r2SCAN+rVV10 gives Mg₁₀Sb₂Te₇ (space group No. 5) a volume per atom of 32.5 Å3/atom.
r2SCAN predicts that ZrNiIr (space group No. 194) has a volume per atom of 15.0 Å3/atom.
r2SCAN+rVV10 predicts that Si (space group P41212) has a volume per atom of 20.5 Å3/atom. Measurements on Si (Fd-3m) find a volume of 20.02 Å³/atom (298 K, diffraction).
r2SCAN+rVV10 predicts that TiCd₂ (space group No. 139) (spin polarisation off) has a volume per atom of 18.9 Å3/atom.
r2SCANh gives CaLa₇Ta₇SeO₃₂ (space group No. 1) a volume per atom of 13.3 Å3/atom.
r2SCAN+rVV10 predicts that aluminium oxyhydroxide (space group No. 11) has a volume per atom of 7.8 Å3/atom. In the lab, AlO(OH) (Pnma) shows a volume of 7.38 Å³/atom (diffraction).
r2SCAN+rVV10 predicts that In6Se7 (space group P21/m) has a volume per atom of 25.7 Å3/atom. In the lab, In6Se7 (P21) shows a volume of 25.55 Å³/atom (diffraction).
r2SCAN predicts that bismuth copper oxyselenide (space group No. 129) has a volume per atom of 17.3 Å3/atom.
r2SCAN predicts that Ca7PbO8 (space group Fm-3m) has a volume per atom of 14.3 Å3/atom.
r2SCAN gives Ti₅Ga₄ (space group No. 193) a volume per atom of 16.0 Å3/atom. Experiment gives it a volume of 16.21 Å³/atom (diffraction).
r2SCAN gives Mg₂₃ZnSb₄As₄N₈ (space group No. 38) a volume per atom of 15.6 Å3/atom.
r2SCAN gives Ba4Bi2RhIrO10 (space group C2) a volume per atom of 16.4 Å3/atom.
r2SCAN+rVV10 gives double perovskite tricalcium tungstate a volume per atom of 12.7 Å3/atom. Measurements on Ca3WO6 (P21/c) find a volume of 12.91 Å³/atom (diffraction).
r2SCAN predicts that Ta₂Si₂C₅ (space group No. 164) has a volume per atom of 10.9 Å3/atom.
PBEsol predicts that indium(III) phosphide (space group No. 205) has a volume per atom of 23.0 Å3/atom. Measurements on InP (F-43m) find a volume of 25.41 Å³/atom (diffraction).
r2SCAN+rVV10 gives Ga7Se10 (space group R32) a volume per atom of 25.1 Å3/atom.
HSE06 gives Cd15Ga16SnO16N16 (space group P1) a volume per atom of 13.5 Å3/atom.
r2SCAN gives NaGdPd₁₄S₁₆ (space group No. 5) a volume per atom of 17.9 Å3/atom.
r2SCAN predicts that KSm₃Ni₂Cu₆Si₆As₂ (space group No. 115) has a volume per atom of 17.0 Å3/atom.
r2SCAN predicts that Ni₆GaGe₂Sb (space group No. 63) has a volume per atom of 12.9 Å3/atom.
r2SCAN+rVV10 predicts that SnSbSe₂S₂ (space group No. 164) has a volume per atom of 24.8 Å3/atom.
r2SCAN+U gives W₇SbO₂₄ (space group No. 2) a volume per atom of 13.5 Å3/atom.
r2SCAN gives CsTa8B2Te8 (space group P4/m) a volume per atom of 26.7 Å3/atom.
r2SCAN gives Sr₄CuTa₃O₁₂ (space group No. 14) a volume per atom of 13.1 Å3/atom.
r2SCAN predicts that TiPt₂Cd (space group No. 51) has a volume per atom of 16.4 Å3/atom.
HSE06 gives Ni5Nb4O15 (space group P-3) a volume per atom of 10.6 Å3/atom.
r2SCAN gives PaCo₅H₂ (space group No. 65) a volume per atom of 11.0 Å3/atom.
r2SCAN+rVV10 gives HgZn7Te8 (space group F-43m) a volume per atom of 28.9 Å3/atom.
r2SCAN+rVV10 gives Cs₂MnSe₂ (space group No. 72) a volume per atom of 43.2 Å3/atom.
r2SCAN+rVV10 gives CsCdBi (space group No. 129) a volume per atom of 37.9 Å3/atom.
r2SCAN predicts that Ba₂BeO₃ (space group No. 12) has a volume per atom of 17.2 Å3/atom.
r2SCAN predicts that Sc2HfO5 (space group C2/c) has a volume per atom of 12.3 Å3/atom.